DFT results

At the r2SCAN meta-GGA level, Tl2Sc3Te6 (space group C2/m) shows a modulus of elasticity in shear of 15 GPa and a Young's modulus of 39 GPa.

According to r2SCAN+rVV10, the (010) surface of mullite-type Al5O6(BO3) has an ionization potential (IP) of 7.48 eV.

At the RPBE level, CaIn2Bi (space group P4/mmm) (remark: relaxed again to a volume 10% larger than its try's) shows a ΔE_H* − ΔE_OH* from RPBE of 0.86 eV.

At the DFT (PBEsol) level, Co_i in MgZr3O (space group Cmcm) shows a Co binding energy (one added atom) of -0.75 eV, a lattice volume expansion due to a single cobalt interstitial of 6.8 Å³ and a change in total magnetization of the cell upon insertion of one Co atom of 0.00 Bohr magnetons.

Experiment gives FeO2 (P1) a volume of 14.21 Å³/atom (diffraction). According to r2SCAN meta-GGA, rutile iron dioxide has a mean atomic volume of 9.8 Å³ per atom.

According to r2SCAN meta-GGA, Hf3SnO8 (space group P1) has a mean atomic volume of 11.7 Å³ per atom.

At the r2SCAN meta-GGA level, Ti4C3N (space group I-43m) (no spin) shows a crystal density of 5.03 g/cm³, a cohesive energy per atom of 7.05 eV atom⁻¹ and a D(EF) of 0.206 per eV per atom.

At the r2SCAN meta-GGA level, Gd3Y5O12 (space group P1) shows a mean atomic volume of 15.2 Å³ per atom.